First-principles data

According to DFT-PBEsol, Sn<sub>2</sub>F<sub>3</sub>I (Cmcm) (uniaxially strained by -0.5% along [100]) has an a-axis length of 4.246 Å, a b of 13.54 Å, a unit cell dimension c of 9.054 Å, a theoretical density of 5.376 g/cm^3, an average nearest-neighbor distance of 2.395 Å and a shortest I–X distance (X in the first shell) of 3.484 Å. When Sn2F3I (Cmcm) is measured, a = 4.371, b = 13.502, c = 9.34 Å (diffraction, on the paper's own axes).
At the DFT-PBEsol level, Sc<sub>2</sub>GaAlO<sub>6</sub> (Cm) (uniaxially strained by -1% along [100]) shows a CBM effective mass of 0.50 m_e.
According to PET-OMAD-S (machine-learned potential), Al<sub>3</sub>P<sub>2</sub>As (P3m1) has a formation enthalpy of -0.52 eV per atom.
At the DFT (LDA) level, InGa2AlSe6 (R3) shows a volume per atom of 21.5 A^3/atom.
At the PET-MAD-S 1.6 (machine-learned potential) level, TiVGe<sub>2</sub>Si<sub>2</sub> (C2) shows a volume per atom of 14.1 A^3/atom.
According to MACE-MPA-0 (machine-learned potential), HfTi<sub>7</sub>Si<sub>8</sub> (Pm) (uniaxially strained by +1% along [010]) has a volume per atom of 15.1 A^3/atom.
According to DFT-PBEsol, γ-CuBr (F-43m) (+2% biaxial strain in the (111) plane, other dimensions held) has a harmonic mean of the directional hole effective masses of 0.346 m_e, a strain energy of 4.916 meV atom⁻¹ and an average in-plane stress (σ<sub>xx</sub> + σ<sub>yy</sub>)/2 (tensile > 0) of 2.242 GPa. Experiment gives unstrained CuBr (F-43m) a hole mass of 1.4 m_e.
At the DFT-PBEsol level, orthorhombic sodium borofluoride (+1% (100) biaxial strain) shows a strain energy of 0.209 meV atom⁻¹ and an average in-plane stress (σ<sub>xx</sub> + σ<sub>yy</sub>)/2 (tensile > 0) of 0.550 GPa.